{"compound": "CaNi2O4", "space_group": "I41/a", "method": "r²SCAN+U", "net moment [μB per atom]": 0.00}
{"compound": "MoRe2Se4", "space_group": "P-1", "method": "r²SCAN with spin-orbit coupling", "spin splitting at the valence edge in r2SCAN [meV]": 0.000, "Rashba coefficient of the valence edge in r2SCAN [eV Å]": 0.00, "spin splitting at the conduction edge in r2SCAN [meV]": 0.000, "Rashba coefficient of the conduction edge in r2SCAN [eV Å]": 0.00, "valley splitting of the valence edge in r2SCAN [meV]": 0.000}
{"compound": "Sr2FeH6", "space_group": "Fm-3m", "method": "DFT-r2SCAN", "density [g/cm³]": 3.88, "energy above competing phases [meV/atom]": -140, "cohesive energy [eV/atom]": 3.05}
{"compound": "LiNiPd2", "space_group": "I4/mmm", "system": "double counting: fixed, kelvin: 600", "method": "PBEsol+DMFT at 600 K with a fixed double counting", "magnetic ions' share of the states at the poorer edge of the gap by DMFT, taken as 0 if there is no gap or a wide band sets it [%]": 0.0}
{"compound": "ilmenite-type MnSnO3", "space_group": "R-3", "method": "r²SCAN+U", "volume [Å³ per atom]": 12.1, "experimental value": "volume 12.02 Å³/atom (diffraction)"}
{"compound": "LiYZnBi2", "space_group": "P3m1", "method": "DFT-r2SCAN", "density [g/cm³]": 7.24, "cohesive energy [eV/atom]": 2.93}
{"compound": "low-temperature monoclinic BaBiO3", "space_group": "P21/c", "method": "DFT-r2SCAN", "energy of formation [eV per atom]": -2.00}
{"compound": "Pb3S2I2", "space_group": "C2/m", "method": "HSEsol", "energy of formation [eV per atom]": -0.61}
{"compound": "PbCdIn2Te4", "space_group": "I222", "method": "r²SCAN+rVV10", "energy of formation [eV per atom]": -0.37}
{"compound": "NdMn6GaGe5", "space_group": "Amm2", "method": "DFT-r2SCAN", "remark": "4f moments left out", "net moment [μB per atom]": 0.00}
{"compound": "EuPd3", "space_group": "Pm-3m", "method": "DFT-PBE", "density [g/cm³]": 10.67, "energy above competing phases [meV/atom]": 14, "cohesive energy [eV/atom]": 3.83, "states at Fermi level [per eV per atom]": 2.18}
{"compound": "Fe3O4", "space_group": "Pmma", "method": "DFT-r2SCAN", "largest atomic moment [μB]": 3.68, "magnetisation [T]": 0.64, "size of the spin polarisation at Fermi level [%]": 30, "lead of parallel spins over the best other order [meV per magnetic atom]": -217, "experimental value": "Fe3O4 (Fd-3m): ordered moment 3.82 μB (for Fe, A site, polarized neutron diffraction); Fe3O4 (magnetite, Fd-3m): saturation magnetisation 0.6 T (saturation)"}
{"compound": "NaPtTe2", "space_group": "R-3m", "method": "DFT-r2SCAN", "density [g/cm³]": 7.46, "states at Fermi level [per eV per atom]": 0.606}
{"compound": "RbVI3", "space_group": "P63/mmc", "method": "DFT-PBE", "largest atomic moment [μB]": 2.51, "magnetisation [T]": 0.00, "lead of parallel spins over the best other order [meV per magnetic atom]": -106, "experimental value": "ordered moment 1.4 μB (for V, extrapolated to 0 K)"}
{"compound": "MnRhRuO6", "space_group": "P42nm", "method": "DFT-r2SCAN", "energy of formation [eV per atom]": -1.39}
{"compound": "Co3As2O6", "space_group": "I-43m", "system": "gap: HSE06, wavelength: 589, thickness: 500", "method": "an independent-particle absorption spectrum (r²SCAN+U, shifted to HSE06's gap)", "Abbe number": 24.1}
{"compound": "PrNiO3 perovskite", "space_group": "Pnma", "method": "DFT-PBE", "volume [Å³ per atom]": 11.5, "experimental value": "volume 11.09 Å³/atom (diffraction)"}
{"compound": "α-MoO3", "method": "DFT-HSE06", "calculated band gap [eV]": 3.30, "experimental value": "band gap 3.0 eV (orthorhombic layered)"}
{"compound": "SrNiMnO4", "space_group": "P21/m", "method": "DFT-r2SCAN", "volume [Å³ per atom]": 12.2}
{"compound": "CuSnVS4", "space_group": "Imma", "method": "DFT-r2SCAN", "net moment [μB per atom]": 0.00}
{"compound": "trirutile-type LiFe2F6", "method": "DFT-r2SCAN", "energy of formation [eV per atom]": -2.71}
{"compound": "ZrRhSb", "space_group": "F-43m", "method": "DFT-r2SCAN", "energy of formation [eV per atom]": -1.14}
{"compound": "LuTiTaO6", "space_group": "Pna21", "system": "start: r²SCAN", "method": "GW (G0W0 from r²SCAN)", "calculated band gap [eV]": 5.70}
{"compound": "Cs2Tl3Bi3", "space_group": "R3m", "method": "DFT-PBE", "energy of formation [eV per atom]": -0.16}